| compound | symmetry | case | method | volume [Å³ per atom] | experiment |
|---|---|---|---|---|---|
| ordered PbS₀.₂₅Se₀.₅Te₀.₂₅ | Pm, no. 6 | - | DFT-LDA | 28.2 | - |
| rock-salt ScN | Fm-3m | - | PET-MAD-S 1.6 (machine-learned potential) | 11.2 | volume 10.94 Å³/atom (diffraction) |
| ordered Ga₀.₅Al₀.₅P | P4̄m2, no. 115 | - | DFT (PBEsol) | 20.6 | - |
| ordered In₀.₁₂₅Ga₀.₃₇₅Al₀.₅N | Cm, no. 8 | uniaxial [001] strain of +1% | PET-OMAD-S (machine-learned potential) | 11.5 | - |
| Na2MnNiO4 | I-4m2 | -1.6% biaxial strain in the (100) plane | DFT (PBEsol) | 9.6 | - |
| CoSi | P63/mmc | - | PET-OMat-S (machine-learned potential) | 12.5 | - |
| Os₂Ti | P6₃/mmc, no. 194 | - | DFT (PBEsol) | 15.3 | - |
| Mg2Pb3Se5 | I4/mmm | -1.6% uniaxial strain along [100] | PET-OMat-S (machine-learned potential) | 26.7 | - |
| SrCaTiSnO6 | I-4 | -0.5% biaxial strain in the (100) plane | DFT (PBE) | 12.5 | - |
| tetragonal TiPbO₃ | - | under an applied pressure of 8 GPa | MACE-MPA-0+D3(BJ) (machine-learned potential) | 12.0 | TiPbO3 (P4mm) at ambient pressure: volume 12.68 Å³/atom (298 K, diffraction) |
| ordered Ga₀.₄Al₀.₆P₀.₄As₀.₆ | Cm, no. 8 | - | DFT (PBEsol) | 21.8 | - |
| ordered In₀.₄Ga₀.₄Al₀.₂P | Cm, no. 8 | -1% equibiaxial strain in (010) | DFT (PBEsol) | 21.8 | - |
| ordered K₀.₅Li₀.₅NbO₃ | R3, no. 146 | - | SevenNet-l3i5 (machine-learned potential) | 13.4 | - |
| MoBr₆ | Im3̄m, no. 229 | - | rev-vdW-DF2 | 40.5 | - |
| 2H-Si | - | - | r2SCAN meta-GGA | 20.2 | Si (Fd-3m): volume 20.02 Å³/atom (298 K, diffraction) |
| ZrLi₅P₃ | C2/c, no. 15 | - | DFT (PBE) | 17.9 | - |
| In₂Ga₂As₃Bi | P3m1, no. 156 | - | vdW-DF-cx | 28.6 | - |
| ordered AlSb₀.₇₅As₀.₂₅ | Amm2, no. 38 | - | DFT (PBE) | 28.5 | - |
| WRuIrCo | Pmmm | - | DFT (PBEsol) | 13.2 | - |
| ordered In₀.₅Al₀.₅P₀.₅As₀.₅ | Pmm2, no. 25 | - | DFT (PBEsol) | 24.0 | - |
| SiO2 | I41/amd | -2.4% uniaxial strain along [100] | DFT (PBE) | 8.7 | unstrained SiO2 (P3221): volume 12.56 Å³/atom (diffraction) |
| ordered PbHf₀.₅Ti₀.₅O₃ | I4/m, no. 87 | - | DFT (PBEsol) | 12.8 | - |
| ordered W₀.₅Mo₀.₅ | Ama2, no. 40 | +1.6% equibiaxial strain in (010) | r2SCAN meta-GGA | 16.4 | - |
| B1 RbI | - | - | rSCAN | 50.8 | volume 49.21 Å³/atom (diffraction) |